Calculated properties

Mn4FeGa (Amm2), gap: HSE06, wavelength: 248, period: 100, width: 30, height: 150; r2SCAN, with independent particles; film's refractive index n at 248 nm: 1.81; film's extinction coefficient k at 248 nm: 2.38
MgNbN2 (R-3m, rhombohedral); r2SCAN; bulk modulus: 227 GPa
orthorhombic MgSiN2 (Pna21, orthorhombic), temperature: 300, grain: 1000; Boltzmann equation in PBEsol; mean lattice thermal conductivity at 300 K by the Boltzmann equation in PBEsol: 52.49 W/(m K); lattice thermal conductivity in its worst direction at 300 K by the Boltzmann equation in PBEsol: 47.96 W/(m K); ratio of the best direction's lattice thermal conductivity to the worst's at 300 K by the Boltzmann equation in PBEsol: 1.15; mean width of the phonons, as a share of their frequency, at 300 K by the Boltzmann equation in PBEsol: 0.44 %; share of the lattice thermal conductivity that is tunnelling between modes at 300 K by the Boltzmann equation in PBEsol: 0.65 %; mean lattice thermal conductivity in grains of 1000 nm at 300 K by the Boltzmann equation in PBEsol: 40.29 W/(m K) [measured: thermal conductivity 23 W/(m K) (ceramic, 300 K)]
MgZrN2 (I41/amd, tetragonal); r2SCAN+rVV10; bulk modulus: 202 GPa
Cr2Te3 (P-31c); r2SCAN; shear modulus: 29 GPa; Young's modulus: 71 GPa
Co2VSi (Fm-3m, cubic), (111) facet; r2SCAN; surface energy: 2.73 J/m²
Y3ZrPd12 (P4/mmm), (114) surface; r2SCAN; surface energy: 1.60 J/m²
Mg4Rh7As6 (Im-3m, cubic); r2SCAN; calculated band gap: 0.00 eV
Fe4RhGe (P4/mmm, tetragonal), j: 1.1, double counting: fixed, bands: r2scan, kelvin: 600; r2SCAN+DMFT at 600 K with J = 1.1 eV and a fixed double counting; resistivity's change with a tenth of the assumed scattering rate: 3 %; paramagnet's power factor at 600 K by DMFT: 0.3 μW/(cm K²); paramagnet's electronic thermal conductivity at 600 K by DMFT: 11.2 W/(m K)
TlAg2GaSe4 (I-4, tetragonal); r2SCAN+rVV10; shear modulus: 12 GPa; Young's modulus: 34 GPa
ordered Mg0.75Zn0.25O (Pm-3m, cubic); DD-r2SCANH with spin-orbit coupling; calculated band gap: 5.94 eV
MnFeB2 (Amm2, orthorhombic); PBEsol; mean spin polarisation of a current that phonons alone scatter: 24 %; largest spin polarisation along any direction of a current that phonons alone scatter: 37 %; size of the mean spin polarisation of a current that phonons alone scatter: 24 %; phonon-limited resistivity at 300 K along the best direction: 15.16 μΩ cm
BaZnGaF7 (P21/c); r2SCAN0; static permittivity: 8.7
Sr2Ca2Sb2O (I4/mmm, tetragonal), start: r²SCAN, carriers: holes; G₀W₀@r2SCAN; hole mass by G0W0, in the lightest direction: 0.28 mₑ; hole mass by G0W0, in the heaviest direction: 2.07 mₑ; assured density-of-states mass of the holes by G0W0: 0.51 mₑ; complexity factor of the holes by G0W0: 1.5; assured complexity factor of the holes by G0W0: 1.5
LuCd4O(BO3)3 (Cm, monoclinic); r2SCAN; volume: 11.7 Å³ per atom [measured: volume 11.77 Å³/atom (293 K, diffraction)]
Mn2Cr3O12 (P21/c, monoclinic), temperature: 300; Boltzmann equation in PET-OMat, on a structure that the potential relaxed and DFT didn't (remark: without scattering by spins); lattice thermal conductivity along b at 300 K by the Boltzmann equation in a learned potential: 1.07 W/(m K); lattice thermal conductivity along c at 300 K by the Boltzmann equation in a learned potential: 0.83 W/(m K)
stannite Cu2FeSnS4; r2SCAN; largest atomic moment: 3.23 μB; magnetisation: 0.00 T; lead of parallel spins over the best other order: -18 meV per magnetic atom
Zn2Ge3O8 (P4332, cubic), wavelength: 248, thickness: 2000, diameter: 80, bias: 5, gap: HSE06, bands: semilocal, electron mobility: 70; HSE06, with r2SCAN's spin-orbit correction (remark: with an input set by hand); calculated band gap in the photodiode: 4.60 eV
Ca2FeAlO5 (Ima2); r2SCAN+U, for one domain at 0 K; size of the longitudinal piezoelectric coefficient d along c: 3.9 pC/N
scheelite-type SrWO4; DD-r2SCANH with spin-orbit coupling; calculated band gap: 7.55 eV
Ti3NbC4 (R-3m, rhombohedral); r2SCAN+rVV10; net moment: 0.00 μB per atom
ScAlCO (P63mc, hexagonal); a thermal average over PBEsol's bands (fitted to HSE06's); holes' conductivity mass on HSE06's bands: 0.864 mₑ
Nb3Si2 (P4/mbm, tetragonal); r2SCAN; energy of formation: -0.70 eV per atom
HfTi2N4 (Cmcm); r2SCAN; density: 7.62 g/cm³; energy above competing phases: 27 meV/atom; cohesive energy: 6.72 eV/atom; states at Fermi level: 0.06 per eV per atom